Computed values

Formula  Symmetry  System  Functional  Remark  T_N from exchange constants fitted to HSE06 energies of spin configurations [K]  expt.
tetragonal BiFeO₄  No. 109  transition: Néel  HSE06 fit to orders, Monte Carlo  -  169  -
monoclinic Ca₂CoTeO₆  No. 14  transition: Néel  HSE06 fit to orders, Monte Carlo  -  9  Néel temperature = 10 K (on a powder)
NiC2O4  P21/c  transition: Néel  HSE06 fit to orders, Monte Carlo  -  43  -
tetragonal AgFe₂AlTe₄  No. 121  -  HSE06 fit to orders, Monte Carlo  classical, and 279 K with the quantum factor  186  -
alpha-CuV₂O₆  No. 2  transition: Néel  HSE06 fit to orders, Monte Carlo  from a model that lacks a coupling along its rows  8  Néel temperature = 22.6 K (for Cu, of the Cu moments, by nuclear magnetic resonance, on a powder)
monoclinic Cr₂O(PO₄)  No. 15  transition: Néel  HSE06 fit to orders, Monte Carlo  -  140  -
orthorhombic NiTeO₃  No. 62  transition: Néel  HSE06 fit to orders, Monte Carlo  -  64  -
LiFeO2  Pna21  transition: Néel  HSE06 fit to orders, Monte Carlo  -  610  LiFeO2 (γ (Q_I), tetragonal, ordered, I41/amd): Néel temperature = 315 K
α-Cu(IO₃)₂  -  transition: Néel  HSE06 fit to orders, Monte Carlo  -  2  Néel temperature = 8 K (by magnetic susceptibility, on a powder)
orthorhombic Sr₃Fe₂O₅  No. 71  transition: Néel  HSE06 fit to orders, Monte Carlo  -  206  -
tetragonal MgNi₂F₆  No. 136  transition: Néel  HSE06 fit to orders, Monte Carlo  -  15  -